First-principles data

Experimentally, NaI (Fm-3m) has a formation enthalpy of -288 kJ/mol (298 K). r2SCAN+rVV10 predicts that the sodium iodide NaI (space group R$\bar{3}$m) has a formation energy per atom of -1.46 eV atom⁻¹.
DFT-HSE06 gives Th2AsON (space group P3m1) a calculated band-gap energy of 1.50 eV.
r2SCAN, of the electrons alone gives α-HfNBr a birefringence Δn of 0.476 and an index of refraction of 2.217.
As measured, CuI (F-43m) has a hole mass of 1.4 m_e (from emission band temperature shift, exciton-electron collision emission). As measured, CuI (γ, zincblende, F-43m) has an electron mass of 0.3 m_e. a calculation of effective masses (r2SCAN on HSE06+D3's structure, without spin-orbit coupling) gives tetragonal CuI an average hole effective mass of 0.71 m₀, a m*$_{DOS}$,e of 0.23 m₀, a minimum directional electron effective mass of 0.22 m₀, a maximum directional electron effective mass of 0.27 m₀, an interband spacing to the next-higher band at the electron band edge of 1.07 eV and a hole density-of-states effective mass of 1.52 m₀.
DFT-r2SCAN predicts that the scandium zirconium molybdenum carbide ScZrMo$_{2}$C$_{4}$ (space group P$\bar{3}$m1) has a logarithmic average phonon frequency ω$_{log}$ in r2SCAN of 34.6 meV, a clean-limit London penetration depth (r2SCAN) of 82 nm, a r2SCAN superconducting coherence length in the clean limit of 16 nm, a relative spread of the superconducting gap Δ$_{k}$ across the Fermi surface in r2SCAN of 14 % and a λ$_{ep}$⟨(ħω)²⟩ with the r²SCAN functional of 1737 meV².
r2SCAN+D4, for the best-conducting or the mean polarisation gives the hafnium telluride HfTe (space group P4/nmm) (wavelength: 633, thickness: 10) a first plasmon energy E$_{p}$ (best-conducting or mean polarisation) of 18.52 eV.
Measurements on La2(CN2)NCl (Cmmm) find a volume of 18.23 Å³/atom (293 K, diffraction). DFT-r2SCAN gives La2(CN2)NCl (space group Cmmm) an average volume per atom of 18.2 Å³/atom.
DFT-r2SCAN predicts that the tantalum rhenium phosphide Ta$_{4}$ReP$_{5}$ (space group I4/m) has a D$_{calc}$ of 11.05 g/cm3, a signed distance to the hull of all other phases (positive above) of 602 meV atom⁻¹, a cohesive energy of the solid of 5.93 eV atom⁻¹ and a DOS at the Fermi level of 0.45 per eV per atom.
DFT-r2SCAN predicts that arsenopyrite-type RuSbTe has an average volume per atom of 22.4 Å³/atom.
DFT-HSE06 predicts that the indium chloride InCl (space group Fm$\bar{3}$m) has a calculated band-gap energy of 1.92 eV.
r2SCAN+rVV10, averaged at 300 K gives TlCrSn2S6 (space group P-31m) an average hole effective mass of 0.92 m₀.
r2SCAN+U gives Li5Cu3Co2O10 (space group C2/m) a formation energy per atom of -1.48 eV atom⁻¹.